crystal; space group; system; functional; remark; result; lab value
TaW2ZrS8; No. 25; -; PBE+D3(BJ); -; "mass density 6.637 g/cm^3; average nearest-neighbor distance ⟨dNN⟩ 2.434 Å; cell length a 3.265 Å; cell parameter along the b axis 12.00 Å; lattice parameter c 5.722 Å; mean Zr-site bond distance (CN = 6) 2.528 Å"; -
4H-Ge; -; (0001) in-plane biaxial strain of +2%; GFN1-xTB (tight binding); without LO-TO splitting; top zone-centre optical mode 218 1/cm; unstrained Ge (Fd-3m): highest zone-centre phonon 301 cm⁻¹ (Raman spectroscopy)
CsTiBr3; No. 194; -; LDA; -; "DOS within ~0.2 eV of EF 0.588 states/eV per atom; spin polarization P close to the Fermi level 74.59 %"; -
breithauptite (NiSb); P63/mmc; -; PET-OMat-S (machine-learned potential); -; V/N 17.5 A^3/atom; volume 17.28 Å³/atom (diffraction)
TiMoSe2S2; P-6m2; -; LDA; -; DOS within ~0.2 eV of EF 0.238 states/eV per atom; -
CrN; No. 139; -; GGA-PBEsol; -; largest on-site spin moment 1.871 Bohr magnetons; CrN (orthorhombic, Pnma): ordered moment 2.4 μB (for Cr)
hcp Al; P63/mmc; -; optB88-vdW; -; bulk modulus B0 63 GPa; Al (Fm-3m): bulk modulus 70 GPa (typical value)
AsSI; No. 62; (001)-plane biaxial strain: +2%, cell clamped out of plane; PET-OMat-S+D3(BJ) (machine-learned potential); -; "E_strain 3.459 meV/atom; direction-averaged in-plane stress σip (positive for tension) 0.992 GPa"; -
δ1-MoN; -; -; GGA-PBEsol; -; "cell length a 2.844 Å; lattice parameter c 2.826 Å; mass density 9.223 g/cm^3; average nearest-neighbor distance ⟨dNN⟩ 2.166 Å; minimum first-shell distance around N 2.166 Å; longest N–X distance (X = first-shell neighbor) 2.166 Å"; "a = 2.87, c = 2.81 Å (Bh); MoN (hexagonal): density 9.18 g/cm³ (theoretical (full) density)"
ZnO; No. 131; -; MACE-MPA-0 (machine-learned potential); -; V/N 12.3 A^3/atom; ZnO (P63mc): volume 11.90 Å³/atom (293 K, diffraction)
Na2MgMn3O8; No. 166; -; LDA; -; calculated energy band gap 0.65 eV; -
MgCdZn2S4; No. 6; -; GGA-PBEsol; -; mean S-site bond distance (CN = 4) 2.407 Å; -
wurtzite InSb; -; Cmc21 symmetry before relaxation; vdW-DF-C09; -; total energy per atom referenced to the wurtzite (B4) structure 0.00 meV/atom; -
MoZrSe4; No. 187; -; GFN1-xTB (tight binding); "doubtful: it relaxed to a cell whose proportions differ from the given one's by over 8%; without LO-TO splitting"; top zone-centre optical mode 267 1/cm; -
Ce2AuO4; No. 139; -; WC; -; magnetization M 0.23 Bohr magnetons per atom; -
FeCo2Sn3; No. 65; -; AM05; -; V/N 16.5 A^3/atom; -
R8 Si; -; (0001) in-plane biaxial strain of -0.5%; spline MEAM (force field); "doubtful: this method may have relaxed the cell to another structure than the given one; without LO-TO splitting"; top zone-centre optical mode 588 1/cm; unstrained Si (diamond, Fd-3m): highest zone-centre phonon 15.56 THz (Raman spectroscopy)
SrAl2TiO6; No. 155; external pressure of 2.5 GPa; GGA-PBEsol; -; V/N 9.8 A^3/atom; -
BaC2; No. 191; -; r²SCAN; -; "mass density 7.185 g/cm^3; lattice parameter c 4.765 Å"; BaC2 (tetragonal, I4/mmm): density 3.895 g/cm³ (X-ray)
YScTi2O7; No. 5; [100] axis strained uniaxially by +1%; GGA-PBEsol; -; "cell length a 6.577 Å; cell parameter along the b axis 9.029 Å; lattice parameter c 5.167 Å; mass density 3.755 g/cm^3; average nearest-neighbor distance ⟨dNN⟩ 1.887 Å; minimum first-shell distance around Sc 2.078 Å"; -
MgSn3O4; No. 99; -; rVV10; -; elastic stiffness constant C44 -4.04 GPa; -
rock salt MgO; -; -; rVV10; -; heat of formation -2.92 eV/atom; formation enthalpy -143.84 kcal/mol (fcc, 298 K)
InAl; No. 166; -; r²SCAN; doubtful; average electron speed at the Fermi level 14.51 10⁵ m/s; -
WTiC; No. 160; lattice parameters set to ZrTiC values; SCAN; -; "DOS within ~0.2 eV of EF 0.607 states/eV per atom; average electron speed at the Fermi level 2.514 10⁵ m/s"; -
Sr3Fe2O5Br2; No. 139; -; PBE+D3(BJ); -; magnetization M 0.65 Bohr magnetons per atom; -
La2RuAlO6; No. 87; (001) in-plane biaxial strain of +1%; GGA-PBEsol; -; magnetization M 0.10 Bohr magnetons per atom; -
InP; No. 186; lattice parameters set to InAs values; WC; doubtful: the gap is so narrow that the bands may be crossed or inverted; calculated energy band gap 0.06 eV; InP (P63mc): band gap 1.42 eV (nanostructure, 300 K, photoluminescence)
GeF2; P212121; +4.5% uniaxial strain along [001], other dimensions held; GGA-PBE; -; hole effective mass (harmonic mean over directions) 2.282 m0; -
W2S3Se; -; sheet; r²SCAN+rVV10; doubtful; conduction band minimum below the vacuum level 3.56 eV; -
Sc2YAlN4; No. 123; -; HSE; -; calculated Eg (direct) 1.154 eV; -
MnFePd3Ni3; No. 99; -; MACE-MPA-0 (machine-learned potential); -; V/N 13.3 A^3/atom; -
Mo2ZrN3; No. 194; -; GGA-PBE; -; "DOS within ~0.4 eV of EF 0.482 states/eV per atom; total energy with respect to the P-3m1-ordered phase -13.20 meV/atom"; -